DFT results

[PBEsol] LuO2 [C2/m], (010) surface, 5.3 Å film: theoretical smallest direct gap = 2.137 eV
[HSE06] Na2ThF6 [P-31m], (11-20) surface, 5.6 Å film: theoretical smallest direct gap = 8.036 eV
[HSE12s] In2B2PAs3 [Cm], (010) surface, 3.7 Å film: theoretical smallest direct gap = 1.855 eV
[r2SCAN] CsAcS2 [R3m], (11-20) surface, 6.6 Å film: theoretical smallest direct gap = 2.528 eV
[HSE06] In3NP2 [Imm2], (100) surface plane, 7.9 Å film: theoretical smallest direct gap = 1.711 eV
[PBEsol] Ca2NH [R-3m], (11-20) surface, 14.1 Å film: theoretical smallest direct gap = 1.435 eV
[LDA] ordered W0.5Mo0.5S1.5Se0.5 [Pm], 2D sheet, 2 layers: theoretical smallest direct gap = 1.441 eV
[vdW-DF3-opt2] InP [P42/mnm], (001) surface plane, 10.4 Å film: theoretical smallest direct gap = 0.541 eV [measured: bulk InP (zincblende, F-43m): band gap = 1.42 eV (direct)]
[HSE06] SrCu2Se2 [P-3m1], (11-20) surface, 8.2 Å film: theoretical smallest direct gap = 1.866 eV
[HSE06] Cu2HgSiS3Se [Cm], (010) surface, 3.9 Å film: theoretical smallest direct gap = 2.548 eV
[WC] B2NP [Pmc21], (110) surface plane, 5.0 Å film: theoretical smallest direct gap = 2.225 eV
[HSE06+D3] ZrS2 [R-3m], 2D sheet, 3 layers: theoretical smallest direct gap = 2.581 eV
[r2SCAN] Cu2GeS3 [Imm2], (010) surface plane, 11.0 Å film (remark: doubtful: the gap is so narrow that the bands may be crossed or inverted): theoretical smallest direct gap = 0.090 eV [measured: bulk Cu2GeS3 (Cc): band gap = 1.65 eV (powder, 295 K, quantum-efficiency edge)]
[HSE06] Ga2AlP2Sb [Imm2], (100) surface plane, 8.0 Å film: theoretical smallest direct gap = 2.035 eV
[LDA] MgSO4 [I41/amd]: theoretical smallest direct gap = 5.825 eV
[HISS+SOC] ordered In0.4Al0.6P0.6As0.4 [Cm], (010) surface plane, 8.1 Å film: theoretical smallest direct gap = 2.433 eV
[HSE06] ordered In0.5Al1.5NAs [P3m1], (11-20) surface plane, 7.3 Å film: theoretical smallest direct gap = 1.260 eV
[HSE06] wurtzite-derived Mg2SbN3 [Cmc21], (110) surface, 10.2 Å film: theoretical smallest direct gap = 2.362 eV
[HSEsol+SOC] RbNaMgO2, (001)-cut slab, about 9 Å thick (on the ordered crystal's own axes), with Tl for the outermost Rb: theoretical smallest direct gap = 3.189 eV
[HSE06] Mg2BN2Br [C2/c], (010) surface plane, 9.9 Å film: theoretical smallest direct gap = 3.473 eV
[LDA] Ga6P2As3Sb [Cm], (010) surface plane, 12.0 Å film: theoretical smallest direct gap = 1.171 eV
[HSE06] TlHfSe2Cl [P21/m], (010) surface plane, 11.3 Å film: theoretical smallest direct gap = 2.435 eV
[LDA] Ca3Ag2F8 [P2/m]: theoretical smallest direct gap = 2.240 eV
[HSE06] ordered Cd0.6Zn0.4Se0.2Te0.8 [Imm2], (100) surface plane, 8.8 Å film: theoretical smallest direct gap = 2.216 eV